Calculated properties

| Crystal | Symmetry | System | expt. | Theory | Average volume per atom [Å³/atom] |
|---|---|---|---|---|---|
| Sc$_6$GaN$_7$ | Immm | - | - | DFT-r2SCAN | 11.1 |
| NaNO2 | Imm2 | - | volume = 13.83 Å³/atom (diffraction) | MACE-MPA-0 (machine-learned potential) | 14.0 |
| Pb$_2$SnS$_2$Te | P-3m1 | at p = 4 GPa | - | DFT-PBEsol | 25.6 |
| Ta$_2$MoC$_2$Si | I4mm | - | - | DFT-HSE06 | 13.3 |
| Zr2BiSb | R3m | - | - | DFT-PBEsol | 25.0 |
| 1T-PdSe2 | P-3m1 | - | PdSe2 (Pbca): volume = 21.20 Å³/atom (diffraction) | OFR2 | 19.6 |
| yttrium dialuminide | P6/mmm | - | - | MACE-MPA-0 (machine-learned potential) | 20.9 |
| MgHfN$_2$ | I4$_1$/amd | - | - | DFT-PBEsol | 11.1 |
| ZnPbTe$_2$ | P-4m2 | - | - | BLYP | 41.0 |
| Al$_2$PSb | Pmc2$_1$ | - | - | DFT-HSE06 | 24.6 |
| Cs$_5$CuO$_2$Te | P4/mmm | at p = 1.5 GPa | - | LDA+U | 32.6 |
| Nb$_4$Se$_5$STe$_2$ | P1 | - | - | rVV10 | 24.0 |
| CaZnO$_2$ | Cmcm | - | - | DFT (LDA) | 11.8 |
| W$_3$Pt$_6$Co$_2$Cu | Cmmm | - | - | DFT-PBEsol | 14.1 |
| WC-type ZrS | P-6m2 | +2% biaxial strain in the (10-10) plane | unstrained ZrS (P4/nmm): volume = 19.88 Å³/atom (diffraction) | HISS | 18.0 |
| FrK$_4$Br$_5$ | Immm | +3.6% uniaxial strain parallel to [010] | - | DFT-r2SCAN | 40.7 |